Computed values

DFT (r2SCAN) gives Al2Pt2Pd in #127 a cell volume per atom of 14.9 Å^3/atom.
DFT (r2SCAN) predicts that Zn6TiMg2 in #191 has a cell volume per atom of 15.8 Å^3/atom.
DFT (r2SCAN) gives InY in #123 a cell volume per atom of 26.4 Å^3/atom. Measurements on InY (Pm-3m) find a volume of 27.65 Å³/atom (diffraction).
DFT (r2SCAN) gives Fe2Ac2Si2C in #12 a cell volume per atom of 20.1 Å^3/atom.
DFT (r2SCAN) gives Ga3Ir2Hf3 in #189 a cell volume per atom of 17.9 Å^3/atom.
DFT (r2SCAN) predicts that BaSi6N8 in #44 has a cell volume per atom of 12.0 Å^3/atom.
r²SCAN+rVV10 predicts that PaSc3Na3Se8 in #166 has a cell volume per atom of 24.7 Å^3/atom.
DFT (r2SCAN) gives tetragonal SnTiO3 a cell volume per atom of 13.3 Å^3/atom.
DFT (r2SCAN) predicts that Ga3Zn4Ca2Si in #115 has a cell volume per atom of 18.5 Å^3/atom.
DFT (r2SCAN) gives Pt6AgZn10 in P-31m a cell volume per atom of 14.8 Å^3/atom.
DFT (r2SCAN) predicts that Mg5In in Cmmm has a cell volume per atom of 22.4 Å^3/atom.
DFT (r2SCAN) predicts that Mg4NaP3 in #166 has a cell volume per atom of 21.4 Å^3/atom.